First-principles data

r2SCAN+rVV10 gives CaCuBi (space group P63/mmc) (no spin) an atomic volume of 24.4 Å³/atom.

r²SCAN gives KMgAlF₆ (space group Imma, no. 74) a formation energy of -3.71 eV per atom.

r²SCAN gives CoTeO₂F₂ (space group I4₁md, no. 109) a formation energy of -1.56 eV per atom.

HSEsol predicts that ScHS (space group P-6m2) has a formation energy of -1.63 eV per atom.

r2SCAN+D4 gives GeSiF8 (space group P-43m) an E_hull (compound itself excluded from the hull) of 7 meV atom⁻¹.

HSE06 predicts that Rb3Au2Br (space group I4/mmm) has a calculated E_gap of 3.09 eV.

r²SCAN gives NiMnO₂ (space group R3̄m, no. 166) a formation energy of -1.53 eV per atom.

r2SCAN linear response, Monte Carlo gives Ni4FeO5 (space group C2/m) a Néel temperature from linear-response theory of 459 K.

rev-vdW-DF2 gives LuThTeBr₅ (space group Pm, no. 6) a formation energy of -1.62 eV per atom.

r²SCAN predicts that EuMn2Sb2 (space group P-3m1) has an atomic volume of 27.2 Å³/atom. In experiments on EuMn2Sb2 (P-3m1), the volume is 27.71 Å³/atom (diffraction).

GGA-PBE predicts that HfIrSi (space group P213) has a formation energy of -0.69 eV per atom.

r²SCAN predicts that BaMn₂(PO₄)₂ (space group P3̄, no. 147) has a net magnetization of 0.00 Bohr magnetons per atom.

r2SCAN+U gives Cs2NiO3 (space group Cmcm) a density of 4.63 g/cm^3 and an E_hull (compound itself excluded from the hull) of 91 meV atom⁻¹.

HSE06+D3 predicts that NOBr (space group Pnma) has a calculated minimum vertical gap between the valence and conduction bands of 2.93 eV, a density of 2.61 g/cm^3 and an E_hull (compound itself excluded from the hull) of 247 meV atom⁻¹.

r²SCAN gives CaFe₂HgAs₂ (space group P4mm, no. 99) an atomic volume of 19.9 Å³/atom.

r²SCAN gives NbMoF₈ (space group Cmmm, no. 65) an atomic volume of 12.7 Å³/atom.

r2SCAN+D4 predicts that C2O2N2S2 (space group P21212) has a formation energy of -0.15 eV per atom.

r²SCAN gives Y₃Pt₄Al₇ (space group Immm, no. 71) an atomic volume of 18.4 Å³/atom.

r²SCAN gives TaWC₂ (space group R3m, no. 160) a density of 14.91 g/cm^3, an E_hull (compound itself excluded from the hull) of 155 meV atom⁻¹, an atomization energy per atom of 8.07 eV per atom and a DOS(E_F) of 0.37 per eV per atom.

r²SCAN gives TlAgF₃ (space group I4/mcm, no. 140) a formation energy of -1.60 eV per atom.

r2SCAN+rVV10 gives Pb₂(C₂O₄)F₂ (space group C2/m, no. 12) a formation energy of -1.69 eV per atom.

r²SCAN predicts that RbLi₂BO₃ (space group R32, no. 155) has a density of 2.52 g/cm^3, an E_hull (compound itself excluded from the hull) of 64 meV atom⁻¹ and an atomization energy per atom of 4.90 eV per atom.

r²SCAN gives Cs₂Zn₃N₂S (space group Cc, no. 9) an atomic volume of 25.1 Å³/atom.

HSE06 gives ordered Rb₀.₅Na₀.₅CrO₂ (space group R3̄m, no. 166) a band gap narrowing due to parallel spin alignment (HSE06) of 0.63 eV and a HSE06 electronic gap with all magnetic moments aligned parallel of 3.81 eV.

optB86b-vdW predicts that TlInI₂ (space group Amm2, no. 38) has a ΔE_rxn for decomposition yielding solid iodine of 0.97 eV per I atom.

GGA-PBE gives GdLuO3 (space group R-3) an atomic volume of 14.7 Å³/atom.

r2SCAN+rVV10, quasi-harmonic to first order predicts that Rb2NaYF6 (space group I4/m) has an α_V/3 at 300 K (r2SCAN) of 28.4 ×10⁻⁶ K⁻¹ and an average Grüneisen parameter at 300 K (r2SCAN) of 1.62.

GGA-PBEsol predicts that Na₅Mg₁₂Al₁₂ (space group I4̄3m, no. 217) has a density of 2.03 g/cm^3 and a DOS(E_F) of 0.26 per eV per atom.

r²SCAN gives NaCuCo₂O₄ (space group P6₃/mmc, no. 194) a net magnetization of 0.00 Bohr magnetons per atom.

GGA-PBE gives Na₂MnCl₄ (space group Fd3̄m, no. 227) a density of 2.28 g/cm^3, an E_hull (compound itself excluded from the hull) of 15 meV atom⁻¹ and an atomization energy per atom of 3.21 eV per atom. In the lab, Na2MnCl4 (Sr2PbO4 type, Pbam) shows a density of 2.53 g/cm³ (single crystal, flotation in toluene).

HSE06 gives LaI₂Br (space group P1̄, no. 2) a calculated minimum vertical gap between the valence and conduction bands of 3.52 eV.

r²SCAN predicts that VO₂(B) (space group C2/m, no. 12) has an atomic volume of 11.3 Å³/atom. Experimentally, it has a volume of 11.42 Å³/atom (diffraction).